Computed values

PET-MAD-S 1.6 (machine-learned potential) predicts that V₂NbTa₅C₈ (P2/m) (uniaxial strain ε = +1.5% along [100]) has a volume of 10.7 Å³/atom.
DFT (PBEsol) predicts that WNbSi₄ (Amm2) ((010) biaxial strain, ε = -1.2%) has a volume of 13.9 Å³/atom.
PBE+U predicts that Fe6PbO8 (I4/mmm) has a volume of 15.1 Å³/atom.
MACE-MPA-0 (machine-learned potential) gives Ni3Sn2Bi2 (Cm) (-1% biaxial strain in the (010) plane) a volume of 19.7 Å³/atom.
Measurements on Zn3Mn (Pm-3m) find a volume of 14.38 Å³/atom (diffraction). r2SCAN meta-GGA gives Zn₃Mn (Pm3̄m) (remark: not the ground state; doubtful) a volume of 13.9 Å³/atom.
DFT-LDA predicts that SnInTe₂ (P4/mmm) ((001) biaxial strain, ε = +1%) has a volume of 29.6 Å³/atom.
DFT (PBEsol) gives SnGeSi2O8 (Pmmm) (+0.8% uniaxial strain along [010]) a volume of 9.5 Å³/atom.
r2SCAN+rVV10 gives BiNbLi₂O₆ (R3̄) a volume of 11.1 Å³/atom.
Stillinger-Weber (force field) gives ordered Cd₀.₅Zn₀.₅S (P6₃mc) a volume of 22.2 Å³/atom.
When WO3 (P6/mmm) is measured, the volume is 14.99 Å³/atom (diffraction). PET-MAD-S 1.6 (machine-learned potential) gives hexagonal WO₃ (P6/mmm) a volume of 14.9 Å³/atom.
PET-OMAD-S (machine-learned potential) predicts that Pb₂NCl (R3̄m) has a volume of 22.1 Å³/atom.
DFT (PBEsol) gives AlGaAsN (I212121) a volume of 15.8 Å³/atom.
DFT (PBE) gives Fe₄RbBaAs₄ (Cmmm) (AFM, alternating (001) planes) a volume of 20.5 Å³/atom.
In experiments on InAs (F-43m), the volume is 27.79 Å³/atom (diffraction). GFN1-xTB (tight binding) predicts that rock-salt InAs has a volume of 19.5 Å³/atom.
CHGNet 0.3.0 (machine-learned potential) gives ordered SnS₀.₅Se₀.₅ (Pmm2) ((001) biaxial strain, ε = +1%) a volume of 26.6 Å³/atom.
DFT (PBEsol) gives HfZrSr₂O₆ (P4/mmm) a volume of 13.9 Å³/atom.